First-principles data

compound, space group, case, expt., theory, remark, result
ZnBaAsF, P4/nmm, "(1 0 0) facet, 6.3 Å thick", -, PBE+D3(BJ), -, ionization potential 3.45 eV
ZnMg4O5, Immm, "(0 1 0) facet, 6.3 Å thick", -, LDA, -, ionization potential 5.20 eV
Al2NP, R3m, "(11-20) facet, 8.6 Å thick", -, rSCAN, doubtful: it includes the strain energy of another functional's geometry, surface energy per unit area 0.51 J m-2
wurtzite AlP, P63mc, "(10-10) surface, 10.0 Å film", -, LDA, -, ionization potential 5.84 eV
AlIn3Se4, P1, -, -, PET-MAD-S 1.6+D3(BJ) (machine-learned potential), -, V/N 26.5 A^3/atom
Pt3S2Se4, Cm, "(0 1 0) facet, 3.7 Å thick", -, LDA, -, EA 4.69 eV
AuPt, P4/mmm, -, -, GGA-PBE, doubtful, density of electronic states g(E) within roughly 0.4 eV on either side of the Fermi level 0.788 states/eV per atom
TaHfC2, P4/mmm, -, -, r2SCAN+rVV10, -, density of electronic states g(E) within roughly 0.2 eV on either side of the Fermi level 0.247 states/eV per atom; avg. Fermi velocity vF 8.587 10⁵ m/s
cubic diamond (carbon), -, "(1 1 1) facet, 10.3 Å thick hydrogen-passivated film", -, GGA-PBEsol, -, slab thickness between the outermost non-H nuclei 8.684 Å; closest contact distance among atoms other than hydrogen 1.531 Å
SnAg4Li2Ge, R-3m, "neutral Li antisite on the Ge site (LiGe), supercell size: 32 atoms", -, GGA-PBEsol, -, average outward displacement of the defect's nearest neighbors -0.015 Å; largest atomic shift in the host crystal 0.019 Å
tin monoxide, Pmn2_1, "sheet, 2-layer slab", -, rev-vdW-DF2, -, average nearest-neighbor distance 2.147 Å; thickness d from the bottommost to the topmost atom 8.597 Å; mean interlayer distance 5.907 Å
rock-salt silver fluoride, Fm-3m, -, band gap = 2.8 eV, PBE+D3(BJ), -, theoretical bandgap energy 0.00 eV
AlN, F-43m, "(110) surface, 15.5 Å film", "AlN (F-43m): smallest direct gap = 5.93 eV (film, spectroscopic ellipsometry)", HSE06@PBE, -, theoretical direct band gap 4.279 eV
Ge2Si, Pmn2_1, "(1 0 0) facet, 6.0 Å thick hydrogen-passivated film", -, GGA-PBE, -, ionization potential 4.72 eV
Bi2SnZn, R3m, "(11-20) facet, 9.2 Å thick", -, GGA-PBEsol, doubtful, density of electronic states g(E) within roughly 0.2 eV on either side of the Fermi level 0.174 states/eV per atom
TiHf2SiO8, Cmm2, "neutral O vacancy defect (VO) (site 3 of 4), pure-element reservoirs, 24-atom supercell", -, BLYP, doubtful: it includes the strain energy of another functional's geometry, defect formation energy 5.77 eV
δ-cesium lead iodide, Pnma, "(0 1 0) facet, 9.5 Å thick", -, GGA-PBEsol, -, EA 2.97 eV
TiGe2O6, C2, -, -, rigid-ion Morse (force field), -, V/N 17.6 A^3/atom
B31 manganese phosphide, -, "(0 0 1) facet, 5.8 Å thick", -, GGA-PBE, -, density of electronic states g(E) within roughly 0.2 eV on either side of the Fermi level 0.814 states/eV per atom; near-EF spin polarization -36.88 %; maximum spin magnetic moment on a single atom 2.347 Bohr magnetons
Ta2LaKO6, Cmmm, "P substitutional on O (PO) (site 1 of 3), 1 of 18 replaced", -, GGA-PBEsol, -, ΔE_sub 5.67 eV
VTiHf2O8, P2/m, "neutral vanadium antisite on the Hf site, pure-element reservoirs, 24-atom supercell", -, r²SCAN, doubtful: it includes the strain energy of another functional's geometry, defect formation energy 3.61 eV
chalcopyrite ZnGeP2, I-42d, -, band gap = 2.2 eV, PBE0, -, theoretical largest spacing between adjacent energy levels near the Fermi level 2.579 eV; theoretical HOMO-LUMO energy gap ΔEHL 2.579 eV
NbTiO4, Cmmm, "(1 0 0) facet, 6.6 Å thick", -, GGA-PBEsol, -, work function Φ 4.69 eV
TaWMoP3, P3m1, "(11-20) surface, 6.5 Å film", -, GGA-PBEsol, -, work function Φ 4.49 eV